{"compound": "BiSbTe₃", "space_group": "R3̄m", "system": "sheet, N = 2 layers", "method": "PBE+D3(BJ)", "IP [eV]": 4.87}
{"compound": "Hg₂SSe", "space_group": "P3m1", "system": "(112̄0) surface, 6.4-Å-thick slab", "method": "HSE06 hybrid DFT", "IP [eV]": 6.19}
{"compound": "InGaAlP3", "space_group": "Cm", "system": "(010) surface, 8.0 Å film", "method": "WC", "IP [eV]": 5.34}
{"compound": "O3-NaScO₂", "system": "(112̄0) surface, 4.7-Å-thick slab", "method": "RPBE", "IP [eV]": 3.78}
{"compound": "GeBi₂Te₄", "space_group": "R3̄m", "system": "sheet, 1-layer slab", "method": "rev-vdW-DF2", "IP [eV]": 5.37}
{"compound": "CuPt-ordered Ga2PAs", "space_group": "R3m", "system": "(11-20) surface, 8.0 Å film", "method": "PBE+D3(BJ)", "IP [eV]": 5.18}
{"compound": "alpha-cristobalite SiO2", "space_group": "P41212", "system": "(100) surface, 5.0 Å film", "experiment": "SiO2 (amorphous): ionisation energy 9.4 eV", "method": "r2SCAN meta-GGA", "IP [eV]": 9.00}
{"compound": "Ge₂CO₂", "space_group": "I4̄m2", "system": "sheet, N = 3 layers", "method": "HSE06@PBE", "IP [eV]": 8.46}
{"compound": "GaP (gallium phosphide)", "system": "(110) film, approximately 12 Å thick, with Sb on the outermost P sites", "method": "DFT (PBE)", "IP [eV]": 4.09}
{"compound": "ZnSiO₃", "space_group": "C2/m", "system": "(100) surface, 5.9-Å-thick slab", "method": "DFT-LDA", "IP [eV]": 7.47}
{"compound": "α-GeSe", "system": "sheet, N = 2 layers", "experiment": "GeSe (orthorhombic (GeS-type, Pnma)): ionisation energy 5.47 eV (photoemission)", "method": "DFT-LDA", "IP [eV]": 4.94}
{"compound": "BAl2As2Sb", "space_group": "Imm2", "system": "(100) surface, 3.9 Å film", "method": "DFT-LDA", "IP [eV]": 5.42}
{"compound": "Zr₈S₈Te₃Se₅", "system": "sheet", "method": "DFT (PBEsol)", "IP [eV]": 5.15}
{"compound": "Nb₂O₅ (niobium oxide)", "space_group": "Pmmn", "system": "(010) surface, 12.9-Å-thick slab", "experiment": "Nb2O5 (phase not stated): ionisation energy 7.79 eV", "method": "DFT (PBEsol)", "IP [eV]": 5.82}
{"compound": "m-HfO₂", "system": "(010) surface, 10.3-Å-thick slab", "method": "revPBE", "IP [eV]": 3.41}
{"compound": "hafnon (HfSiO₄)", "system": "(110) surface, 4.7-Å-thick slab", "method": "HSE06@PBE", "IP [eV]": 9.13}
{"compound": "Ir2SbAsS2", "space_group": "P21", "system": "(001) surface, 17.7 Å film", "method": "PBE0@PBE", "IP [eV]": 5.78}
{"compound": "YScInN₃ (yttrium scandium indium nitride)", "system": "(010) film, thickness ≈ 7 Å, indices referred to the ordered cell, Al substituted for the outermost Y", "method": "HSE06 hybrid DFT", "IP [eV]": 5.27}
{"compound": "BN", "space_group": "P-6m2", "system": "sheet, 1 layer", "method": "HSE06 hybrid DFT", "IP [eV]": 6.63}
{"compound": "ScTlS₂ (scandium thallium sulfide)", "space_group": "P6₃/mmc", "system": "(112̄0) surface, 9.3-Å-thick slab", "method": "HSE06 hybrid DFT", "IP [eV]": 4.71}
{"compound": "As2Se3", "space_group": "C2/m", "system": "sheet, 2 layers", "method": "SCAN", "IP [eV]": 5.41}
{"compound": "tetragonal SrC2", "space_group": "I4/mmm", "system": "(110) surface, 5.8 Å film", "method": "r²SCAN+D3(BJ)", "IP [eV]": 4.83}
{"compound": "MoSeTe", "space_group": "P6₃mc", "system": "sheet, N = 2 layers", "method": "rev-vdW-DF2", "remark": "doubtful", "IP [eV]": 4.40}
{"compound": "In₃AlP₄ (indium aluminum phosphide)", "space_group": "P3m1", "system": "(112̄0) surface, 6.1-Å-thick slab", "method": "RPBE", "IP [eV]": 5.31}
{"compound": "BiSbSeTe₂", "space_group": "C2/m", "system": "sheet, 1-layer slab", "method": "HSE06@PBE", "IP [eV]": 5.29}
{"compound": "MgH4ZnO4", "system": "neutral O vacancy (3-fold site) in a sheet, 20-atom cell", "method": "HSE06@PBE", "remark": "doubtful", "IP [eV]": 4.94}
{"compound": "α-Sn", "system": "(001) surface, H-passivated thin film, t = 10.0 Å", "method": "PBEsol+D3(BJ)", "IP [eV]": 4.87}
{"compound": "Al₂CTe", "space_group": "R3m", "system": "(112̄0) surface, 5.4-Å-thick slab", "method": "DFT (PBE)", "IP [eV]": 4.33}
{"compound": "wurtzite InSb", "system": "(112̄0) surface, 4.5-Å-thick slab", "experiment": "InSb (F-43m): ionisation energy 4.9 eV", "method": "DFT (PBE)", "IP [eV]": 4.91}
{"compound": "HfZrO₄ (hafnium zirconium oxide)", "space_group": "P2₁/m", "system": "(010) surface, 5.4-Å-thick slab", "method": "DFT (PBEsol)", "IP [eV]": 5.84}
{"compound": "chalcopyrite CuInS₂", "system": "(110) surface, 5.8-Å-thick slab", "experiment": "CuInS2 (I-42d): ionisation energy 5.05 eV", "method": "DFT-LDA", "IP [eV]": 5.29}
{"compound": "Li₂TaNbO₆ (lithium tantalum niobium oxide)", "space_group": "R3̄", "system": "(112̄0) surface, 10.3-Å-thick slab", "method": "DFT (PBEsol)", "IP [eV]": 7.03}